CaCoAuSiGe [P-4m2], 2 + 2 superlattice
functional: r²SCAN
total magnetic moment per atom: 0.3 μB per atom

ordered GeSe0.25S0.25Te0.5 [Pm], 1 + 1 superlattice
functional: r2SCAN+rVV10
average nearest-neighbor distance around Se (CN = 3): 2.594 angstrom
average nearest-neighbor distance around S (CN = 3): 2.466 angstrom

ordered InSe0.5S0.5, free-standing 2D crystal
functional: HSE06@PBE
remark: doubtful
electron affinity χ: 4.1 eV

TlZn2Ta [P4/mmm]
functional: SevenNet-l3i5 (machine-learned potential)
modulus of rigidity (Hill average): 13.96 GPa
modulus of elasticity (Hill average): 39.94 GPa
second-order elastic constant C11: 119.1 GPa
second-order elastic constant C12: 66.61 GPa
second-order elastic constant C13: 95.64 GPa
second-order elastic constant C33: 124.5 GPa

PbMgSeTe [P63mc]
functional: HSE06
average volume per atom: 32 Å³/atom

L21 AlCo2Mn
functional: PET-OMat-S (machine-learned potential)
heat of formation: -0.4 eV atom⁻¹
measured: AlCo2Mn (alloy, Pm-3m): formation enthalpy = -110.4 kJ/mol (298 K, high-temperature direct synthesis calorimetry)

ZnCa3 [P4/mmm]
functional: GGA-PBEsol
heat of formation: -0.1 eV atom⁻¹

ordered IrSn0.5Ge0.5 [Pmma], 1 + 1 superlattice
functional: r²SCAN
ρ: 13.30 g/cm3
avg. NN distance r_NN: 2.626 angstrom
lattice parameter a: 5.574 angstrom
lattice constant b: 3.862 angstrom
c-axis length: 6.679 angstrom
average nearest-neighbor distance around Sn (CN = 6): 2.628 angstrom

CuIr2Zr [P4/mmm]
functional: r²SCAN
remark: doubtful: the average over energy may be far from the value at the Fermi level itself, and can even change the other way
mean density of states in a window of roughly ±0.4 eV centred on E_F: 0.706 states/eV per atom

MnPtNi2 [I-4m2]
functional: r²SCAN
remark: not the ground state
average volume per atom: 13 Å³/atom

Y2SeSF2 [P2/m], 1 + 1 superlattice
functional: GGA-PBEsol
average volume per atom: 20 Å³/atom

HfScN2 [P4/mmm]
functional: r²SCAN
computed band gap: 0.0 eV

LuCuSi [P63/mmc]
functional: GGA-PBEsol
average volume per atom: 17 Å³/atom
measured: volume = 17.33 Å³/atom (diffraction)

ZnMgPN3 [Cm], 2 + 2 superlattice
functional: r²SCAN
effective mass of electrons: 0.39 m_0

CuNi3Ca2Si2 [P3m1]
functional: r²SCAN
heat of formation: -0.5 eV atom⁻¹

ordered KAu2As0.5P0.5 [Pc], 2 + 2 superlattice
functional: HSE06
remark: doubtful
heat of formation: -0.4 eV atom⁻¹